Simulation summary

| compound | symmetry | case | method | theoretical energy band gap [eV] | experiment |
|---|---|---|---|---|---|
| CdAl2CGe | P3m1, #156 | using the MgAl2CGe cell parameters | DFT-PBEsol | 0.0 | - |
| SnSi3C4 | P-43m | -2.4% uniaxial strain along [111] | GW (G0W0 from PBE) | 2.3 | - |
| Sn5GeSi4 | R3m, #160 | (11-20) biaxial strain, ε∥ = +2%, ε⊥ = 0 | DFT-PBEsol | 0.0 | - |
| ZrTiO4 | P-4m2 | - | DFT-PBE | 2.4 | ZrTiO4 (alloy, Pbcn): band gap = 3.65 eV (diffuse reflectance at room temperature) |
| zinc-blende InP | F-43m, #216 | - | PBEsol0 | 1.9 | band gap = 1.41 eV |
| InBNP | P3m1, #156 | (0001)-plane biaxial strain: -1.6% | PBE+D3 | 0.0 | - |
| Ga3InO6 | Cm | at 5 GPa | DFT-PBE | 1.9 | (In0.25Ga0.75)2O3 (alloy): band gap = 4.55 eV (PLD film) |
| WReS3Te | P3m1, #156 | - | LAK | 0.0 | - |
| In2GaPAs2 | P3m1, #156 | - | DFT-r2SCAN | 0.3 | - |
| double perovskite Ba2YNbO6 | - | - | BLYP | 2.8 | band gap = 3.8 eV (powder, diffuse reflectance) |
| chalcopyrite CuAlS2 | I-42d | +2% uniaxial strain along [001] | GLLB-SC | 3.6 | unstrained CuAlS2 (I-42d): band gap = 3.5 eV (optical absorption and thermoreflectance) |
| CsCrP2Se7 | C2, #5 | - | HSEsol | 2.1 | - |
| GaAlN2 | P3m1, #156 | - | DFT-r2SCAN | 3.4 | - |
| B1 NaH | - | (001)-plane biaxial strain: -1.5% | HSE06@PBE | 4.9 | - |
| hexagonal BN | - | uniaxially strained by -0.8% along [0001] | DFT (LDA) | 3.3 | unstrained BN (hexagonal, P63/mmc): band gap = 6.4 eV (approximate) |
| SnSi3 | R3m, #160 | uniaxially strained by -3% along [0001] | PBEsol0 | 1.3 | - |
| WSe3 | P21/c, #14 | - | LAK | 0.5 | - |
| Ag2CuPb | Pmn21, #31 | - | MS2 | 0.0 | - |
| CdMg3O4 | Pm, #6 | - | DFT-PBEsol | 1.7 | - |
| InGa2Al2As5 | Cm, #8 | (001) biaxial strain, ε∥ = +2%, ε⊥ = 0 | HSE06@PBE | 1.2 | - |
| zinc-blende BP | F-43m | +2.4% biaxial strain in the (110) plane, other dimensions held | GFN1-xTB (tight binding) | 2.0 | unstrained BP (F-43m): band gap = 2.0 eV (300 K) |
| GaAlO3 | R32, #155 | R32 ordering, 12% unlike pairs | DFT-PBEsol | 4.0 | GaAlO3 (alloy, R-3c): band gap = 6.45 eV (film, XPS energy-loss onset) |
| Zr2SSe3 | P3m1, #156 | - | B3LYP | 1.3 | - |
| Tl2LiInCl6 | P-3m1 | +1% uniaxial strain along [0001] | HSE06@PBE | 4.9 | - |